Calculations on Tl2BaPtO4 (I-4m2) with OFR2 yield a volume of 17.2 Å³/atom.
Calculations on Ti3S2Se4 (P3m1) (-0.5% biaxial strain in the (0001) plane) with LDA yield a volume of 18.9 Å³/atom.
With PET-OMAD-S (machine-learned potential), we obtain for ZrTi2N3 (P-6m2) a volume of 10.1 Å³/atom.
Calculations on Ga3BP3Sb (Amm2) with PBEsol yield a volume of 19.5 Å³/atom.
Calculations on Rb2CsKAg4S4 (C2/m) with HSE06 yield a volume of 27.8 Å³/atom.
Calculations on Ti2Pt2GeSn (R3m) with PBEsol yield a volume of 18.4 Å³/atom.
Calculations on Mg3Zn3S2Te4 (P1) with HSE06 yield a volume of 27.6 Å³/atom.
Calculations on cubic BAs (F-43m) (+0.8% uniaxial strain along [110]) with r2SCAN yield a volume of 13.8 Å³/atom. Experimentally, unstrained BAs (F-43m) has a volume of 13.63 Å³/atom (diffraction).
Calculations on CrMoPt8 (P4/m) with r²SCAN+rVV10 yield a volume of 14.9 Å³/atom.
With SOGGA11, we obtain for Ba3PtO4 (I4/mmm) a volume of 18.6 Å³/atom.
Calculations on In7Sn2 (P-31m) with AM05 yield a volume of 25.8 Å³/atom.
Calculations on In3Ga2P3Sb2 (R3m) with r2SCAN yield a volume of 27.0 Å³/atom.
With SevenNet-0+D3(BJ) (machine-learned potential), we obtain for β-GaS (P63/mmc) (+3% uniaxial strain along [11-20]) a volume of 21.5 Å³/atom. Measurements on unstrained GaS (P63/mmc) find a volume of 21.57 Å³/atom (diffraction).
With r²SCAN+D3(BJ), we obtain for Ti3Sn2S5Se5 (P3m1) (at 8 GPa) a volume of 19.2 Å³/atom.
Calculations on MgCdHgZnTe4 (Pm) with r2SCAN yield a volume of 33.2 Å³/atom.
Calculations on LaYCN2O2 (P3m1) with PBEsol yield a volume of 15.0 Å³/atom.
With r²SCAN+D3(BJ), we obtain for KGaC (P6_3/mmc) a volume of 17.7 Å³/atom.
With PBEsol, we obtain for HgCd3STe3 (Amm2) a volume of 31.8 Å³/atom.
Calculations on AgTl3As2Se2 (P-4m2) with r2SCAN yield a volume of 30.1 Å³/atom.
Calculations on Sr2AuO2Cl (R-3m) with MACE-MPA-0 (machine-learned potential) yield a volume of 22.7 Å³/atom.
With r2SCAN, we obtain for CsKNa2Se2 (P4mm) a volume of 31.6 Å³/atom.
With LDA, we obtain for CsO (Cmce) a volume of 23.9 Å³/atom. Experimentally, CsO (Immm) has a volume of 26.11 Å³/atom (diffraction).
Calculations on CsCP (R3m) with HSE06 yield a volume of 42.4 Å³/atom.
With r2SCAN, we obtain for Bi2Si2O7 (C2/m) (at 12 GPa) a volume of 11.9 Å³/atom.